Calculated properties

compound & space group & system & lab value & theory & remark & result \\
\hline
TaN & P63/mmc & - & volume 9.89 Å³/atom (diffraction) & GGA-PBEsol & - & atomic volume 10.5 Å^3/atom \\
Al₂SSe & P6̄m2 & - & - & PBE+D3(BJ) & - & atomic volume 22.9 Å^3/atom \\
3R-silver nickelate & - & -1.6% uniaxial deformation along [112̄0] & - & GGA-PBE & - & average transverse strain 0.670 % \\
L12 MnPt3 & Pm-3m & - & saturation moment per atom 1.01 μB & LDA (VWN) & - & magnetic moment per atom 1.03 μB/atom \\
BiSb₃Se₂Te₄ & - & two-dimensional crystal, uniaxial ε = +0.5% along the shortest lattice translation & - & GGA-PBEsol & - & cell length a 4.205 angstrom; b-axis length 7.249 angstrom; average nearest-neighbor distance ⟨d_NN⟩ 2.971 angstrom; vertical height h between the lowest and highest atoms 7.077 angstrom; shortest Te nearest-neighbour distance 2.937 angstrom; first-shell Te bond distance (max.) 3.040 angstrom \\
Si2N2O & Cmc21 & at 4 GPa & - & PET-OMAD-S (machine-learned potential) & - & lowest zone-centre optic mode frequency (negative when imaginary) 225.6 cm⁻¹ \\
YInGa2O6 & P-3m1 & on the lattice of ScInGa2O6 & - & HSEsol & - & calculated minimum direct band gap 4.255 eV \\
LiMnSeTe & Cm & -3% uniaxial deformation along [100] & - & GGA-PBE & - & density of states N(E) averaged over approximately E_F ± 0.4 eV 0.260 states/eV per atom; largest atomic spin magnetic moment 4.294 μ_B \\
MnTa₂V & P2/m & under biaxial strain of -1% in the (001) plane & - & GGA-PBE & - & atomic volume 15.1 Å^3/atom \\
GeSi & P3̄m1 & under biaxial strain of +4.5% in the (0001) plane & - & GGA-PBE & - & lowest zone-centre optic mode frequency (negative when imaginary) 47.90 cm⁻¹ \\
CuNaO₂Zn & I4mm & external pressure of 7.5 GPa & - & GGA-PBEsol & - & atomic volume 11.2 Å^3/atom \\
CoS₂Se₂V₂ & Cm & (001) plane strained biaxially by +1%, remaining dimensions unchanged & - & DFT-LDA & - & density of states N(E) averaged over approximately E_F ± 0.2 eV 0.695 states/eV per atom; strain energy E_s 2.620 meV per atom; average in-plane stress (tensile positive) 2.897 GPa \\
C₃NbTa₂ & P3̄m1 & external pressure of 6 GPa & - & DFT-LDA & - & DOS at the Fermi level 0.283 states/eV per atom \\
RuNi3Si4 & Pm & - & - & GGA-PBEsol & - & atomic volume 12.2 Å^3/atom \\
tin monoxide & - & two-dimensional crystal, strained +2.4% along both in-plane axes & - & GGA-PBE & - & calculated E_g 2.84 eV \\
GeIn₂O₇Si & Cm & - & - & optB88-vdW & doubtful & m_h* (harmonic average over directions) 1.738 mₑ \\
Si₆Ta₂Ti & C222 & -3% uniaxial deformation along [010] & - & DFT-LDA & - & atomic volume 13.6 Å^3/atom \\
CHfSiW & R3m & +2% strain along [11̄00], no Poisson relaxation & - & MACE-MPA-0 (machine-learned potential) & - & strain energy E_s 4.584 meV per atom; axial stress under uniaxial loading (tensile positive) 5.089 GPa \\
Fe₃La₄Si₅ & Amm2 & - & - & GGA-PBE & - & magnetic moment per atom 0.00 μB/atom \\
HfSiGe2 & P3m1 & - & - & r2SCAN meta-GGA & - & calculated E_g 0.20 eV \\
scandium tantalate & Cmmm & - & - & DFT-LDA & doubtful & average electron effective mass 0.83 mₑ \\
CoSiTi & P6̄2m & - & - & r2SCAN meta-GGA & - & density of states N(E) averaged over approximately E_F ± 0.2 eV 0.690 states/eV per atom \\
Mo₂NbS₈W & P3m1 & +0.75% uniaxial deformation along [11̄00] & - & PBE+D3(BJ) & - & atomic volume 17.7 Å^3/atom \\
CrO₆W & P4/mmm & external pressure of 6 GPa & - & GGA-PBE & - & density of states N(E) averaged over approximately E_F ± 0.2 eV 0.398 states/eV per atom \\
GaInSe₂ & - & two-dimensional crystal & - & GGA-PBEsol & doubtful & electron affinity (EA) 4.31 eV \\
AgCoCu₂ & Pmm2 & - & - & r2SCAN+rVV10 & - & density of states N(E) averaged over approximately E_F ± 0.2 eV 0.864 states/eV per atom; Fermi velocity averaged over the Fermi surface 2.937 10⁵ m/s; spin polarization near E_F -65.38 %; largest atomic spin magnetic moment 1.809 μ_B \\
bcc vanadium & - & - & bulk modulus 158 GPa & r2SCAN meta-GGA & - & bulk modulus K 194 GPa \\
CdZnO2 & P3m1 & -1% biaxial strain in the (0001) plane & - & PBEsol0 & - & calculated E_g 2.05 eV \\
zinc silicon nitride & P2₁/c & under biaxial strain of -0.5% in the (001) plane & - & DFT-LDA & doubtful & m_h* (harmonic average over directions) 1.892 mₑ \\
B₂FeW₂ & P4/mbm & - & - & GGA-PBE & - & formation energy per atom -0.39 eV/atom \\
C₆CrHf₂Ta₃ & Cm & - & - & RPBE & - & density of states N(E) averaged over approximately E_F ± 0.4 eV 0.281 states/eV per atom; spin polarization near E_F 1.20 %; largest atomic spin magnetic moment 2.049 μ_B \\
Bi₂CdTi & R3m & - & - & PET-OMAD-S (machine-learned potential) & - & formation energy per atom 0.22 eV/atom \\